Computed values

At the HSE06+D3(BJ) level, monoclinic LiAsSe2 [No. 12] (remark: doubtful: the k-points may have missed a band edge, or a crossing of bands) shows a calculated Eg (direct) of 0.328 eV. In experiments on LiAsSe2 (Cc), the band gap is 1.11 eV (powder).
At the PBE+D3(BJ) level, rhombohedral BiSbSeTe2 [No. 160] (remark: doubtful: the gap is so narrow that the bands may be crossed or inverted) shows a calculated Eg (direct) of 0.133 eV.
According to DFT-PBE, rhombohedral Mg3ZnO4 [No. 166] has a calculated Eg (direct) of 3.307 eV.
According to HSE06@PBE, the (100) surface of Li2GeO3 [Cmc21] (14.5 Å film) has a calculated Eg (direct) of 5.673 eV. Experimentally, bulk Li2GeO3 (Cmc21) has an optical gap of 6.0 eV.
At the HSE06@PBE level, GeAs2-type silicon diphosphide shows a calculated Eg (direct) of 1.846 eV. Measurements on SiP2 (Pbam) find an optical gap of 1.89 eV (300 K, optical absorption).
According to PBE0@PBE, a (001)-oriented rutile magnesium difluoride surface (film 6.2 angstroms in thickness) has a calculated Eg (direct) of 9.141 eV. In experiments on bulk MgF2 (P42/mnm), the band gap is 12.2 eV.
At the DFT-PBEsol level, a (100)-oriented tetragonal NaCuSe surface [No. 129] (film 6.0 angstroms in thickness) shows a calculated Eg (direct) of 0.360 eV.
According to DFT-PBEsol, a (100)-oriented tetragonal In5As3Sb2 surface [No. 119] (film 4.4 angstroms in thickness) has a calculated Eg (direct) of 0.911 eV. In the lab, InAs0.6Sb0.4 (random alloy without CuPt ordering, F-43m) shows a band gap of 0.12 eV (film, 13 K, photoluminescence).
According to rev-vdW-DF2, a (111)-oriented cubic strontium difluoride surface [No. 225] (film 13.5 angstroms in thickness) has a calculated Eg (direct) of 6.260 eV.
According to DFT-PBEsol, Al2GaP2As [Imm2] has a calculated Eg (direct) of 1.452 eV.
At the HSEsol level, alpha-stannous sulfide shows a calculated Eg (direct) of 1.569 eV. In the lab, it shows a smallest direct gap of 1.3 eV (alpha-SnS, orthorhombic Pnma, single crystal, 300 K, spectroscopic ellipsometry).
According to HSE06@PBE, the (110) facet of diamond (carbon) (H-terminated 20.1 Å slab) has a calculated Eg (direct) of 2.667 eV. As measured, bulk C (Fd-3m) has a smallest direct gap of 7.3 eV (ultraviolet reflectance with Kramers-Kronig analysis).
According to r2SCAN+D4, a sheet of CaAsTe3 [R-3] (3 layers) has a calculated Eg (direct) of 1.160 eV.
According to r2SCAN+D3(BJ)-ATM, a 2D sheet of monoclinic Hf2ZrSe6 [No. 12] (N = 2 layers) has a calculated Eg (direct) of 0.805 eV.
At the HSE06@PBE level, the (110) facet of orthorhombic silicon(IV) oxide (SiO2) [No. 20] (film 8.8 angstroms in thickness) shows a calculated Eg (direct) of 4.656 eV. In the lab, bulk SiO2 (P42/mnm) shows an optical gap of 8.75 eV (single crystal, 290 K, optical absorption threshold).
According to HSE06@PBE, a 2D sheet of rhombohedral Ga2TeSe [No. 160] (1 layer thick) has a calculated Eg (direct) of 1.926 eV. When GaTe0.5Se0.5 (alloy, monoclinic, C2/m) is measured, the band gap is 1.8 eV (nanostructure, photoluminescence).
At the PBE0@PBE level, a (11-20)-oriented trigonal Cd2SSe surface [No. 156] (film 4.2 angstroms in thickness) shows a calculated Eg (direct) of 3.856 eV.
At the DFT-PBEsol level, a (010)-oriented monoclinic In2AlP2As surface [No. 8] (film 8.2 angstroms in thickness) shows a calculated Eg (direct) of 1.418 eV.
According to PW91, a (111)-oriented fluorite-type strontium dichloride surface (film 16.0 angstroms in thickness) has a calculated Eg (direct) of 5.636 eV. In experiments on bulk SrCl2 (Fm-3m), the band gap is 7.5 eV.
At the HSE06@PBE level, a (110)-oriented orthorhombic MgCdSe2 surface [No. 31] (film 7.6 angstroms in thickness) shows a calculated Eg (direct) of 1.966 eV.
According to r2SCAN+rVV10, a 2D sheet of alpha-molybdic anhydride (N = 2 layers) has a calculated Eg (direct) of 3.059 eV. In experiments on MoO3 (orthorhombic alpha-MoO3, Pnma), the smallest direct gap is 3.2 eV (nanostructure, diffuse reflectance spectroscopy).
According to r2SCAN+rVV10, wolframite indium orthotantalate has a calculated Eg (direct) of 4.476 eV.
At the LAK level, a (11-20) thin film of aluminium antimonide (AlSb) (t ≈ 11 Å, outermost Sb atoms replaced with As) shows a calculated Eg (direct) of 1.805 eV.
At the PBE0@PBE level, a (11-20)-oriented trigonal TlAlPAs surface [No. 156] (film 4.1 angstroms in thickness) shows a calculated Eg (direct) of 3.311 eV.